Computed values

Compound	Space group	Case	Theory	Remark	Result	observed
monoclinic IrPtGeSi	P2$_{1}$/m	-1.5% uniaxial strain along [010]	GGA-PBEsol	-	d$_{max}$ from Pt to its first coordination shell 2.803 angstrom; average strain perpendicular to the loading direction 0.475 %	-
hexagonal YAgO$_{2}$	P-6m2	started as P3m1	GGA-PBEsol	doubtful: it includes the strain energy of another functional's geometry	relative energy E$_{rel}$ (reference: P-6m2 structure) 0.35 meV/atom	-
orthorhombic Y$_{3}$BiO$_{4}$Se$_{2}$	Amm2	+1% biaxial strain in the (010) plane, other dimensions held	GGA-PBEsol	doubtful: the k-points may have missed a band edge, or a crossing of bands	harmonic average of the effective mass of holes over crystal directions 0.699 m₀	-
TaAs	P63/mmc	-	GGA-PBEsol	-	theoretical density 12.51 g cm⁻³; ⟨d$_{NN}$⟩ 2.609 angstrom; lattice constant a 3.340 angstrom; c-axis lattice parameter 7.030 angstrom; shortest Ta nearest-neighbor distance 2.609 angstrom	-
tetragonal Cs$_{2}$ZrBrI$_{5}$	I4mm	-	GGA-PBE	-	average volume per atom 47 Å3/atom	-
hexagonal Ag$_{2}$O	-	+1.5% biaxial strain in the (0001) plane	LAK	-	average volume per atom 16 Å3/atom	unstrained Ag2O (Pn-3m): volume = 17.98 Å³/atom (diffraction)
monoclinic FeWSn$_{2}$	P2$_{1}$	+1.6% biaxial strain in the (010) plane	PET-OMat-S (machine-learned potential)	-	strain energy E$_{s}$ 4.955 meV/atom; mean in-plane normal stress in the tension-positive convention 2.692 GPa	-
hexagonal Be$_{2}$InN$_{2}$Cl	P-6m2	on the lattice of Be2YN2Cl	RPBE	-	computed bandgap 1.0 eV	-
tetragonal Mn$_{6}$AuGaC$_{2}$	P4/mmm	-	GGA-PBE	-	net magnetic moment μ 1.4 μB/atom	-
VNbS$_{4}$	-	atomically thin sheet, +2% uniaxial strain along a shortest lattice vector, other dimensions held	GGA-PBE	-	work function φ 5.9 eV	-
Ag3In3SnSb	Pm	-2.4% biaxial strain in the (010) plane	r2SCAN meta-GGA	-	average volume per atom 24 Å3/atom	-
tetragonal MnFe$_{3}$Ni$_{12}$	P4/mmm	-	GGA-PBEsol	-	average DOS within approximately ±0.4 eV of the Fermi level 0.841 states/eV per atom; spin polarisation near the Fermi level -38.38 %; largest on-site spin moment 3.128 μ_B	-